DFT results

According to vdW-DF3-opt2, δ3-MoN has a calculated E_gap of 0.00 eV. As measured, it has a band gap of 0 eV (a metal, no gap).
According to r2SCAN0, BaCuHo₂O₅ (Pnma, orthorhombic) (remark: 4f levels left out) has a calculated E_gap of 5.27 eV.
At the G0W0 from r2SCAN level, CdCsSe₃Tb (Cmcm, orthorhombic) (r2SCAN+rVV10 optimized structure) (remark: 4f levels left out) shows a calculated E_gap of 3.70 eV. Experimentally, it has a band gap of 2.67 eV (single crystal, (010) face).
At the DFT (PBE) level, orthorhombic ZnGeN2 (Pna21) shows a calculated E_gap of 1.66 eV. Experimentally, ZnGeN2 (Pna21) has a band gap of 3.3 eV (orthorhombic, direct).
According to an optimally tuned hybrid with spin-orbit coupling, AgAsSe₂ (R3̄m, rhombohedral) (with r2SCAN cell and atomic positions) has a calculated E_gap of 0.18 eV. Experiment gives AgAsSe2 (rocksalt (B1), Fm-3m) a band gap of 0.9 eV.
According to DD-r2SCANH with spin-orbit coupling, Na2Te (Fm-3m) (on the r2SCAN+rVV10 structure) has a calculated E_gap of 3.66 eV.
According to B3LYP, fluorite CeO₂ has a calculated E_gap of 3.71 eV. When it is measured, the band gap is 3.2 eV (bulk).
According to HSE06 hybrid DFT, MnO₄W (P2/c, monoclinic) (r2SCAN+U relaxed structure) has a calculated E_gap of 3.34 eV.
According to G0W0 from PBE, trigonal Bi₂Br₉Cs₃ (r2SCAN+rVV10 optimized structure) has a calculated E_gap of 3.89 eV. Experimentally, Bi2Br9Cs3 (P-3m1) has a band gap of 2.5 eV.
At the DFT-LDA level, aragonite CaCO3 (Pnma) shows a calculated E_gap of 4.03 eV.
At the r2SCANh level, argyrodite Ag₈GeS₆ shows a calculated E_gap of 1.54 eV. In the lab, it shows a band gap of 1.39 eV (single crystal, photocurrent quantum yield spectra).
According to BLYP, pseudo-hollandite Cr₅Se₈Tl has a calculated E_gap of 0.55 eV.